Compound & Space group & System & Functional & Result & measured \\
\hline
InAl2P3 & Imm2 & on the lattice of InAl2As3 & GLLB-SC & theoretical direct gap Eg,dir 2.787 eV & - \\
tetragonal ordered Rb1.5K0.5Se & P-4m2 & constrained to the Rb3KS2 lattice & PBEsol+D3 & theoretical direct gap Eg,dir 2.208 eV & - \\
orthorhombic GaMg2N4P & Pmn2_1 & - & HSE06 & theoretical direct gap Eg,dir 4.058 eV & - \\
orthorhombic C3S2 & Cmce & at 1 gigapascals & LDA & theoretical direct gap Eg,dir 1.208 eV & - \\
orthorhombic ordered Mg0.2Cd0.2Zn0.6O & Imm2 & - & HSE06 & theoretical direct gap Eg,dir 2.236 eV; direction-averaged hole mass mh (harmonic mean) 0.844 mₑ & - \\
stannite Cu2CdGeSe4 & I-42m & -3.6% biaxial strain in the (001) plane, other dimensions held & r2SCAN+rVV10 & theoretical direct gap Eg,dir 0.428 eV & unstrained Cu2CdGeSe4 (tetragonal stannite, I-42m): band gap 1.2 eV (single crystal, 300 K, optical absorption) \\
orthorhombic Be3HgS2Se2 & Pmm2 & - & HSE06 & theoretical direct gap Eg,dir 2.454 eV & - \\
cubic ordered CsSr0.5Ca0.5I3 & Fm-3m & - & DD-RSH-CAM & theoretical direct gap Eg,dir 5.871 eV & - \\
half-Heusler BiPdSc & F-43m & - & MS2 & theoretical direct gap Eg,dir 0.358 eV & - \\
tetragonal BBa3N3 & P4/mmm & - & r²SCAN & theoretical direct gap Eg,dir 0.837 eV & - \\
CH2N4 & P1 & at 6 GPa & HSE06+D3(BJ) & theoretical direct gap Eg,dir 6.852 eV & - \\
trigonal Cd4Se5TeZn2 & P3m1 & at 2 gigapascals & HISS+SOC & theoretical direct gap Eg,dir 0.782 eV & - \\
rhombohedral BiI6InRb2 & R3 & at 2 gigapascals & HSE06 & theoretical direct gap Eg,dir 1.262 eV & - \\
tetragonal ordered MgS0.2Se0.8 & I4/mmm & +1.5% equibiaxial strain in (001) & LDA (VWN) & theoretical direct gap Eg,dir 1.815 eV & - \\
As3PTe6 & Pm & - & HSE06+D3(BJ) & theoretical direct gap Eg,dir 0.176 eV & - \\
orthorhombic HfLi2Na2Te4 & C222 & - & HISS & theoretical direct gap Eg,dir 3.818 eV & - \\
LaCuO2 & P63/mmc & +1% biaxial strain in the (0001) plane & PBE0 & theoretical direct gap Eg,dir 4.674 eV & - \\
cubic N2Pt & Pa-3 & +1.6% equibiaxial strain in (001) & HSE06 & theoretical direct gap Eg,dir 2.204 eV & - \\
monoclinic ordered In0.25Ga0.25Al0.5N & C2/m & - & MGGAC & theoretical direct gap Eg,dir 3.475 eV & - \\
tetragonal GaN3Sc2 & I4/mmm & - & HSE06 & theoretical direct gap Eg,dir 1.578 eV & - \\
rhombohedral BiLu2O6Sb & R3 & - & HSE06 & theoretical direct gap Eg,dir 4.184 eV & - \\
rhombohedral I6InK2Tl & R3 & - & LDA & theoretical direct gap Eg,dir 1.421 eV & - \\
ZnSe & P3m1 & - & DD-RSH-CAM & theoretical direct gap Eg,dir 3.032 eV & ZnSe (F-43m): band gap 2.58 eV (298 K) \\
TlSe-type InTe2Tl & - & at 1.5 gigapascals & LDA & theoretical direct gap Eg,dir 0.469 eV & - \\